DFT results

crystal & symmetry & case & expt. & functional & remark & B$_0$ [GPa] \\
\hline
rock-salt CsH & Fm-3m & - & bulk modulus 8 GPa (NaCl structure) & LDA & - & 12 \\
GeSSe & P3m1 & -1.5% uniaxial strain along [0001] & - & PBE+D3(BJ) & - & 42 \\
Li$_7$Mg & #187 & - & - & PET-OMAD-S (machine-learned potential) & - & 15 \\
NbTiMo$_2$ & #225 & - & - & PET-MAD-S 1.6 (machine-learned potential) & - & 149 \\
CsCl-type PdMg & Pm-3m & - & - & LDA & - & 115 \\
lithium hexafluorophosphate & #148 & - & - & GGA-PBEsol & - & 20 \\
B2 CoAl & Pm-3m & - & bulk modulus 162 GPa (CsCl type) & GGA-PBEsol & - & 194 \\
SrCu$_2$Si$_2$ & #139 & - & - & GGA-PBEsol & - & 95 \\
ordered Na$_{0.25}$Li$_{0.75}$I & #221 & - & - & GGA-PBEsol & - & 21 \\
copper aluminum ditelluride & #166 & - & - & GGA-PBEsol & - & 48 \\
Hf$_2$ZrTaN$_4$ & #119 & - & - & SevenNet-l3i5 (machine-learned potential) & - & 279 \\
CrW$_3$ & #225 & - & - & GGA-PBEsol & - & 309 \\
SrMgSi & #187 & - & - & r²SCAN & - & 40 \\
SrBi$_3$ & #221 & - & - & PET-OMAD-S (machine-learned potential) & - & 47 \\
WRu$_2$Al & #225 & - & - & GGA-PBEsol & - & 278 \\
NaTiS2 & R-3m & - & - & GGA-PBEsol & - & 67 \\
beryllium telluride & #216 & P = 6 GPa & BeTe (F-43m) at ambient pressure: bulk modulus 66.8 GPa & LDA & - & 88 \\
TiMoC & #156 & - & - & PET-OMat-S (machine-learned potential) & doubtful: the cell is unstable against strain in DFT & 210 \\
copper aluminum diselenide & #166 & - & CuAlSe2 (chalcopyrite, I-42d): bulk modulus 84 GPa & GGA-PBEsol & - & 65 \\
Heusler HfPd$_2$Al & #225 & P = 8 GPa & - & PET-OMAD-S (machine-learned potential) & - & 194 \\
cesium hexafluoronickelate(IV) & #225 & - & - & GGA-PBEsol & - & 18 \\
Ca2N & R-3m & - & bulk modulus 45 GPa (synchrotron powder XRD in a diamond-anvil cell at room temperature) & GGA-PBE & - & 35 \\
ordered Sc$_{0.5}$Al$_{0.5}$N & #156 & - & - & GGA-PBEsol & - & 163 \\
antifluorite rubidium selenide & - & P = 0.5 GPa & - & GGA-PBEsol & - & 18 \\
Pt2CuAg & P4/mmm & - & - & MACE-MPA-0 (machine-learned potential) & - & 154 \\
aluminum nitride & - & - & bulk modulus 200 GPa (polycrystal, ultrasonic) & GGA-PBEsol & - & 202 \\
ordered AlP$_{0.75}$As$_{0.25}$ & #115 & - & - & GGA-PBEsol & - & 83 \\
InGaAlAs$_3$ & #44 & - & - & PET-OMAD-S (machine-learned potential) & - & 61 \\
rutile tin dioxide & - & -2.4% (001) biaxial strain & unstrained SnO2 (P42/mnm): bulk modulus 203 GPa (polycrystal, 293 K, adiabatic) & GGA-PBEsol & - & 220 \\
tetragonal platinum(II) sulfide & - & - & - & GGA-PBEsol & - & 150 \\
gold & - & P = 12 GPa & Au (Fm-3m) at ambient pressure: bulk modulus 165 GPa (typical value) & PET-OMAD-S (machine-learned potential) & - & 225 \\
NiCuAl3 & P3m1 & - & - & r²SCAN & - & 132 \\